HSE gives a neutral F vacancy (next to 2 V) in Rb2VF4 in I4/mmm (28-atom cell) a theoretical maximum bandgap in the neighbourhood of the Fermi energy of 1.676 eV, a theoretical electronic gap between occupied and empty levels of 1.676 eV, a total magnetic moment per cell of 1 μB and a maximum local spin moment of 2.521 μB.
HSE predicts that a neutral Co vacancy in Na5Co2S4Br in I4mm (36-atom cell) has a theoretical maximum bandgap in the neighbourhood of the Fermi energy of 2.256 eV, a theoretical electronic gap between occupied and empty levels of 0.558 eV, a total magnetic moment per cell of 1 μB and a maximum local spin moment of 2.390 μB.
r2SCAN+D3(BJ) gives Y3Sc2InN6 in P-3m1, #164 a theoretical maximum bandgap in the neighbourhood of the Fermi energy of 0.841 eV and a theoretical electronic gap between occupied and empty levels of 0.841 eV.
sX-LDA gives a sheet of Bi2Se2Te a theoretical maximum bandgap in the neighbourhood of the Fermi energy of 1.178 eV and a theoretical electronic gap between occupied and empty levels of 1.178 eV.
r2SCAN+rVV10 gives Ge3Bi11SeTe21 in P31m, #157 a theoretical maximum bandgap in the neighbourhood of the Fermi energy of 0.206 eV and a theoretical electronic gap between occupied and empty levels of 0.130 eV.
r²SCAN predicts that Pb substituting for Tl in ThTl2Au2Te4 in C2/m (1 in 8) has a theoretical maximum bandgap in the neighbourhood of the Fermi energy of 0.630 eV and a theoretical electronic gap between occupied and empty levels of 0.000 eV.
GGA-PBEsol gives Lu-site Pd in fergusonite lutetium niobate in C2/c, #15 (1-in-4 replacement) (remark: doubtful) a theoretical maximum bandgap in the neighbourhood of the Fermi energy of 1.207 eV.
GW (G0W0 from r2SCAN) gives a neutral vacancy on the Se sublattice (site 2 of 3) in Pb5SSe3Te in Cm, #8 (30-atom supercell) a theoretical maximum bandgap in the neighbourhood of the Fermi energy of 0.626 eV and a theoretical electronic gap between occupied and empty levels of 0.626 eV.
r2SCANh gives Y-site Ta in fergusonite-type yttrium orthovanadate (1-in-4 replacement) a theoretical maximum bandgap in the neighbourhood of the Fermi energy of 1.773 eV, a theoretical electronic gap between occupied and empty levels of 1.488 eV, a total magnetic moment per cell of 2 μB and a maximum local spin moment of 0.928 μB. In experiments on undoped YVO4 (I41/amd), the optical gap is 4.0 eV (approximate absorption edge).
HSE predicts that a neutral Ca vacancy (site 2 of 2) in Ca2RuAgO6 in R3 (40-atom cell) has a theoretical maximum bandgap in the neighbourhood of the Fermi energy of 0.293 eV, a theoretical electronic gap between occupied and empty levels of 0.293 eV, a total magnetic moment per cell of 2 μB and a maximum local spin moment of 1.266 μB.
revPBE0 gives Bi-site Pb in SrBi2O4 in R-3m, #166 (1-in-8 replacement) a theoretical maximum bandgap in the neighbourhood of the Fermi energy of 1.790 eV, a theoretical electronic gap between occupied and empty levels of 1.572 eV, a total magnetic moment per cell of 1 μB and a maximum local spin moment of 0.160 μB.
HSE12s predicts that a neutral native Te interstitial in Hg4ZnSeTe4 in I-4, #82 (30-atom supercell) has a theoretical maximum bandgap in the neighbourhood of the Fermi energy of 0.763 eV and a theoretical electronic gap between occupied and empty levels of 0.763 eV.
HSE gives O-site Se in cristobalite-type germanium dioxide in P4_12_12, #92 (1-in-16 replacement) a theoretical maximum bandgap in the neighbourhood of the Fermi energy of 3.637 eV and a theoretical electronic gap between occupied and empty levels of 3.637 eV. When undoped GeO2 (rutile, P42/mnm) is measured, the band gap is 4.68 eV.
HSE06+D3(BJ) predicts that In-site Nb (site 2 of 2) in gamma-indium monoselenide (1-in-14 replacement) has a theoretical maximum bandgap in the neighbourhood of the Fermi energy of 1.232 eV, a theoretical electronic gap between occupied and empty levels of 1.232 eV, a total magnetic moment per cell of 2 μB and a maximum local spin moment of 1.419 μB. Measurements on undoped InSe (γ, R3m) find a band gap of 1.29 eV.
GGA-PBEsol predicts that O-site As (2-fold site) in palmierite-type Ba3Nb2O8 (1-in-16 replacement) has a theoretical maximum bandgap in the neighbourhood of the Fermi energy of 2.593 eV and a theoretical electronic gap between occupied and empty levels of 0.000 eV.
HSE gives Cd2Hg2SSe3 in R3m, #160 a theoretical maximum bandgap in the neighbourhood of the Fermi energy of 0.488 eV and a theoretical electronic gap between occupied and empty levels of 0.488 eV.
MGGAC gives P substituting for Sn in rock-salt SnSe in Fm-3m (1 in 16) a theoretical maximum bandgap in the neighbourhood of the Fermi energy of 0.275 eV and a theoretical electronic gap between occupied and empty levels of 0.000 eV. In experiments on undoped SnSe (Pnma), the band gap is 0.9 eV (approximate).
GGA-PBEsol predicts that Bi-site Pb in IrBiS in Pca2_1, #29 (1-in-8 replacement) has a theoretical maximum bandgap in the neighbourhood of the Fermi energy of 0.357 eV and a theoretical electronic gap between occupied and empty levels of 0.000 eV.
HSE gives Ti-site Pd in baddeleyite titanium dioxide (1-in-8 replacement) a theoretical maximum bandgap in the neighbourhood of the Fermi energy of 2.981 eV and a theoretical electronic gap between occupied and empty levels of 2.981 eV. Experiment gives undoped TiO2 (tetragonal) a band gap of 3.05 eV.
HSE gives Fe-site Co in CaFeGaO4 in Cmcm, #63 (1-in-6 replacement) a theoretical maximum bandgap in the neighbourhood of the Fermi energy of 3.610 eV, a theoretical electronic gap between occupied and empty levels of 3.610 eV, a total magnetic moment per cell of 1 μB and a maximum local spin moment of 3.963 μB.
HSE predicts that In substituting for Hg in HgZnSe2 in I-42d (1 in 10) has a theoretical maximum bandgap in the neighbourhood of the Fermi energy of 0.892 eV and a theoretical electronic gap between occupied and empty levels of 0.000 eV.
GGA-PBEsol gives Br-site I in Ba3InSe4Br in Fmmm, #69 (1-in-4 replacement) a theoretical maximum bandgap in the neighbourhood of the Fermi energy of 2.065 eV and a theoretical electronic gap between occupied and empty levels of 2.065 eV.
HSE predicts that Cd-site Hg in chalcopyrite cadmium tin phosphide in I-42d, #122 (1-in-8 replacement) has a theoretical maximum bandgap in the neighbourhood of the Fermi energy of 1.055 eV and a theoretical electronic gap between occupied and empty levels of 1.055 eV. Measurements on undoped CdSnP2 (I-42d) find a band gap of 1.17 eV.
HSE gives InGa2P3 in P2, #3 a theoretical maximum bandgap in the neighbourhood of the Fermi energy of 2.026 eV and a theoretical electronic gap between occupied and empty levels of 2.026 eV.
DD-r2SCANH predicts that Zn substituting for Cu in CuAlCl4 in I-4 (20% Zn) (remark: doubtful) has a theoretical maximum bandgap in the neighbourhood of the Fermi energy of 3.378 eV. In the lab, undoped CuAlCl4 (P-42c) shows an optical gap of 4.3 eV (powder, diffuse reflectance edge).
HSE predicts that S-site As in Mg4SSe3 in Pmn2_1, #31 (1-in-8 replacement) has a theoretical maximum bandgap in the neighbourhood of the Fermi energy of 1.853 eV, a theoretical electronic gap between occupied and empty levels of 1.384 eV, a total magnetic moment per cell of 1 μB and a maximum local spin moment of 0.433 μB.
HSE gives BaPbTi2O6 in Amm2 a theoretical maximum bandgap in the neighbourhood of the Fermi energy of 3.472 eV and a theoretical electronic gap between occupied and empty levels of 3.472 eV.
HSE predicts that a neutral P-on-Al antisite (next to 2 As and 2 P) in Al4PAs2Sb in Amm2, #38 (32-atom supercell) has a theoretical maximum bandgap in the neighbourhood of the Fermi energy of 0.774 eV and a theoretical electronic gap between occupied and empty levels of 0.774 eV.
HSE predicts that a neutral Nb-on-Te antisite in LiNbTe2 in P6_3/mmc, #194 (32-atom supercell) has a theoretical maximum bandgap in the neighbourhood of the Fermi energy of 0.556 eV, a theoretical electronic gap between occupied and empty levels of 0.556 eV, a total magnetic moment per cell of 1 μB and a maximum local spin moment of 0.601 μB.
HSE predicts that Se-site Te (6-fold site) in ScAgSe2 in R3m, #160 (1-in-14 replacement) has a theoretical maximum bandgap in the neighbourhood of the Fermi energy of 1.714 eV and a theoretical electronic gap between occupied and empty levels of 1.714 eV.
HSE gives Na-site Li in NaO3Cl in P2_13, #198 (1-in-8 replacement) a theoretical maximum bandgap in the neighbourhood of the Fermi energy of 7.471 eV and a theoretical electronic gap between occupied and empty levels of 7.471 eV.
HSE gives Hg-site Al in Cd2Hg2SeTe3 in P-4m2, #115 (25% Al doping) a theoretical maximum bandgap in the neighbourhood of the Fermi energy of 0.635 eV and a theoretical electronic gap between occupied and empty levels of 0.000 eV.